GGA-PBEsol predicts that RuTiO4 (Cmmm) has a mean atomic volume of 10.4 Å³/atom.
PET-OMat-S (machine-learned potential) gives GeGaSbTe4 (I-4m2) an enthalpy of formation of -0.03 eV/atom.
r²SCAN predicts that InGaAlN$_{3}$ (I4mm) has a calculated E$_{gap}$ of 0.54 eV.
HSE06@PBE predicts that 19H-SiC (P3m1) has a calculated direct gap E$_{g}$,dir of 4.154 eV. In experiments on SiC (cubic, F-43m), the smallest direct gap is 6.0 eV (300 K).
r²SCAN predicts that ScInN$_{2}$ (C2/m) (remark: doubtful: it includes the strain energy of another functional's geometry) has an enthalpy of formation of -1.02 eV/atom.
rev-vdW-DF2 predicts that InGaSe$_{2}$ (R3m) (remark: without LO-TO splitting) has a top zone-centre optical mode of 258 cm^-1.
GGA-PBE gives rhombohedral Sb (R$\bar{3}$m) (uniaxial strain ε = -1.5% along [1$\bar{1}$00]) a lowest optical phonon frequency at Γ (imaginary shown as negative) of 100.5 cm^-1.
GGA-PBEsol predicts that CdSnHg$_{2}$Se$_{4}$ (Pmmm) has a lattice parameter a of 4.064 angstrom, a length of lattice vector b of 5.722 angstrom, a c-axis length of 8.078 angstrom, a density of 8.383 g/cm3, a mean NN distance of 2.841 angstrom and a smallest first-neighbour distance of selenium of 2.825 angstrom.
GGA-PBE gives PtNiGe (I$\bar{4}$m2) (-2.25% (001) biaxial strain) a DOS within ~0.2 eV of E$_{F}$ of 0.366 states/eV per atom, a mean Fermi speed of 7.971 10⁵ m/s, an energy relative to the unstrained structure of 7.330 meV atom⁻¹ and an average of the two in-plane principal stresses (tension taken as positive) of -3.123 GPa.
GGA-PBE gives zinc-blende LiCl a mean atomic volume of 21.0 Å³/atom. In the lab, LiCl (Fm-3m) shows a volume of 17.00 Å³/atom (diffraction).
GGA-PBEsol predicts that rutile NbO$_{2}$ (remark: doubtful) has an enthalpy of formation of -2.62 eV/atom. Experiment gives NbO2 (P42/mnm) a formation enthalpy of -797 kJ/mol (rutile type).
GGA-PBEsol gives ScNbO4 (P-4m2) a mean atomic volume of 10.4 Å³/atom.
WC gives SiGe2N4 (R3m) an enthalpy of formation of -0.55 eV/atom.
GGA-PBE gives C54 NbSi$_{2}$ a mean atomic volume of 14.8 Å³/atom. In the lab, NbSi2 (P6222) shows a volume of 14.60 Å³/atom (diffraction).
GGA-PBE gives Ti$_{2}$VTa$_{2}$C$_{5}$ (R$\bar{3}$m) (+0.75% (0001) biaxial strain) (remark: doubtful: the k-mesh, or the interpolation on it, may be too coarse) a DOS within ~0.2 eV of E$_{F}$ of 0.356 states/eV per atom.
optB88-vdW predicts that GeSi$_{15}$ (Amm2) (remark: doubtful) has an effective mass of electrons of 0.27 m_0.
GGA-PBEsol gives RhPt (R$\bar{3}$m) (-1.6% (0001) biaxial strain) a lattice parameter a of 2.684 angstrom, a c-axis length of 13.46 angstrom, a density of 17.67 g/cm3, a mean NN distance of 2.684 angstrom, a smallest first-neighbour distance of rhodium of 2.684 angstrom and a largest Rh–ligand distance in the first coordination shell of 2.727 angstrom.
MACE-MPA-0 (machine-learned potential) gives MgScGaO$_{4}$ (Imma) an enthalpy of formation of -2.83 eV/atom.
PET-MAD-S 1.6 (machine-learned potential) gives Mg$_{5}$ZnO$_{6}$ (P31m) a mean atomic volume of 11.8 Å³/atom.
r²SCAN gives Mo2RhPt (Pmm2) a DOS within ~0.2 eV of E$_{F}$ of 0.827 states/eV per atom.
r²SCAN gives cubic SrTiO3 (Pm-3m) (on the lattice of CaTiO3) a Poisson's ratio (Hill) of 0.248, a polycrystalline P-wave velocity of 8.769 km s⁻¹, a S-wave velocity of the polycrystalline material of 5.074 km s⁻¹ and an elastic-constant Debye temperature T$_{D}$ of 744.3 K. In the lab, unstrained SrTiO3 (Pm-3m) shows a Poisson's ratio of 0.236 and a Debye temperature of 490 K. In the lab, unstrained SrTiO3 (perovskite structure, Pm-3m) shows a longitudinal speed of sound of 8.03 km/s (polycrystal). In the lab, unstrained SrTiO3 (perovskite, cubic, Pm-3m) shows a transverse speed of sound of 4.778 km/s (298 K, Hill average of single-crystal constants, ultrasonic pulse).
GGA-PBEsol predicts that rock-salt CsI (-3% (001) biaxial strain) (remark: without LO-TO splitting) has a top zone-centre optical mode of 78 cm^-1. Experiment gives unstrained CsI (Pm-3m) a highest zone-centre phonon of 63.71 cm⁻¹ (measured phonon dispersion).
r²SCAN predicts that fcc Ru has a mean atomic volume of 13.6 Å³/atom. In the lab, Ru (P63/mmc) shows a volume of 13.55 Å³/atom (diffraction).
PET-OMat-S (machine-learned potential) gives TiMoN$_{2}$ (P$\bar{6}$m2) (uniaxial strain ε = +2.4% along [1$\bar{1}$00]) a mean atomic volume of 9.9 Å³/atom.